Calculated properties

crystal, symmetry, system, theory, remark, result, experiment
CsK2In2I5, C2/m, -, GGA-PBEsol, -, density 4.061 g/cm³; mean distance to the nearest neighbour 3.454 Å; lattice constant a 16.54 Å; lattice constant b 5.000 Å; lattice constant c 12.18 Å; β of the conventional cell 119.2 °, -
beta-TaNO, -, "biaxial ε∥ = +0.8%, (010) plane", PET-OMAD-S+D3(BJ) (machine-learned potential), -, volume 10.5 Å³/atom, unstrained TaNO (P21/c): volume = 10.66 Å³/atom (diffraction)
Pb1 Sn3, Pm-3m, -, GGA-PBEsol, -, energy of formation 0.00 eV/atom, -
Pt8Pd2ZnHg, I4/mmm, -, LDA, doubtful: it includes the strain energy of another functional's geometry, energy of formation -0.07 eV/atom, -
wurtzite AlN, P6_3mc, "[1-100], [11-20] shear strain component = +3%", PBEsol on HSE06 bands+SOC, -, electron mobility at 300 K (mean over directions) 840.8 cm²/(V s); hole mobility at 300 K (mean over directions) 67.74 cm²/(V s), "unstrained AlN (P63mc): electron mobility = 426 cm²/(V s); unstrained AlN (wurtzite, P63mc): hole mobility = 14 cm²/(V s) (300 K, intrinsic)"
Cd1 O5 Zn4, I-4m2, -, r2SCAN0, -, volume 12.4 Å³/atom, -
1T-TaS2, -, -, GW (G₀W₀@PBEsol), -, density of states within about 0.2 eV of the Fermi level 0.478 states/eV per atom; mean Fermi velocity 5.499 10⁵ m/s, -
As1 In1 S4, I-4, same cell size and shape as InPS4, HSE06+BSE, -, binding energy of the lowest direct exciton 0.614 eV; energy of the lowest bright exciton 3.133 eV; refractive index at 589 nm with excitons 2.634, -
Cl4 O4 Sc3 V1, Fmm2, -, rVV10, -, volume 18.1 Å³/atom, -
Ba3 In1 O1, Pm-3m, -, r²SCAN, -, volume 33.4 Å³/atom, -
Al5 As3 In1 Sb3, P3m1, "biaxial ε∥ = -1.5%, (11-20) plane", HSE, without LO-TO splitting, top optical phonon 385 cm-1, -
MgSnSb2, I-42d, -, r2SCAN+D3(BJ), doubtful: it includes the strain energy of another functional's geometry, energy of formation -0.19 eV/atom, -
Ba1 N2 Ti1, I-42d, -, GGA-PBEsol, -, volume 16.6 Å³/atom, -
Co2 Fe3, C2/m, "biaxial ε∥ = +2.4%, (001) plane", GGA-PBEsol, -, volume 11.3 Å³/atom, -
Bi1 Br6 Na2 Rb1, R3, -, DD-PBE0, -, calculated smallest direct gap 5.676 eV, -
Cl2 Fr2 K2 O1, I4/mmm, -, rSCAN, -, volume 34.1 Å³/atom, -
Al1 As1 N2 Ti4, P-6m2, -, GGA-PBEsol, -, volume 12.7 Å³/atom, -
HfZrVN3, P3m1, on the lattice of HfZrTiN3, r²SCAN, -, "resistivity times mean free path, ρλ (along c) 11.54 10⁻¹⁶ Ω m²", -
In1 Mn1, P4/mmm, -, r²SCAN, doubtful, lowest optical phonon at the zone centre (negative if imaginary) 133.7 cm⁻¹, -
Cu1 Ge1 P2, I-42d, -, HSE, -, density of states within about 0.2 eV of the Fermi level 0.443 states/eV per atom, -
Al4InP3Se3, Pmm2, -, MACE-MPA-0 (machine-learned potential), -, energy of formation -0.65 eV/atom, -
Al1 P1 Ru2, P4/mmm, -, PET-MAD-S 1.6 (machine-learned potential), without LO-TO splitting, top optical phonon 413 cm-1, -
BaLaNO, R3m, +1.5% biaxial strain in the (10-10) plane, GGA-PBEsol, -, "energy relative to the unstrained cell 1.828 meV/atom; mean in-plane stress, positive in tension 1.587 GPa", -
HfMo2C3, P-3m1, -, GGA-PBEsol, -, volume 10.7 Å³/atom, -